With DD-RSH-CAM with spin-orbit coupling, we obtain for GaInCd4As2S4 (space group Cm) a calculated VBM–CBM gap of 1.43 eV. With HSE, we obtain for sodium aurate (space group P21/c) a calculated VBM–CBM gap of 3.30 eV. With HSE, we obtain for V2SiO5 (space group P-1) a calculated VBM–CBM gap of 2.99 eV. In experiments on MoWS4 (alloy, P63/mmc), the band gap is 1.4 eV (photoluminescence at ambient conditions). With HSE, we obtain for MoWS4 (space group P-6m2) a calculated VBM–CBM gap of 1.36 eV. Calculations on Ag5NaSi3O9 (space group P21/c) with HSE yield a calculated VBM–CBM gap of 2.59 eV. Calculations on Sn2CuBiSe4 (space group R3m) with r²SCAN yield a calculated VBM–CBM gap of 0.13 eV. Calculations on HgTe9 (space group C2) with HSE yield a calculated VBM–CBM gap of 1.06 eV. Calculations on InMg2AgS4 (space group Cmmm) with HSE yield a calculated VBM–CBM gap of 0.73 eV. With HSE, we obtain for InCu2BSe4 (space group I-4) a calculated VBM–CBM gap of 1.72 eV. With r2SCAN+rVV10, we obtain for PbMg2As2 (space group Pnma) a calculated VBM–CBM gap of 0.82 eV. When BC2N (phase not stated) is measured, the band gap is 2.0 eV. Calculations on BC2N (space group R3m) with GW (G0W0 from r2SCAN) yield a calculated VBM–CBM gap of 5.59 eV. Calculations on InZn3PSe3 (space group R3m) with DD-r2SCANH with spin-orbit coupling yield a calculated VBM–CBM gap of 2.08 eV. With HSE, we obtain for Al7Sn2GeSiSb7 (space group P3m1) a calculated VBM–CBM gap of 0.69 eV. With r2SCANh, we obtain for WNb5Li5O18 (space group P3) a calculated VBM–CBM gap of 4.42 eV. Calculations on AlMg2SbN4 (space group I-4) with HSE yield a calculated VBM–CBM gap of 3.31 eV. With HSE, we obtain for Nb2Ti3Cu2O12 (space group P21/c) a calculated VBM–CBM gap of 1.88 eV.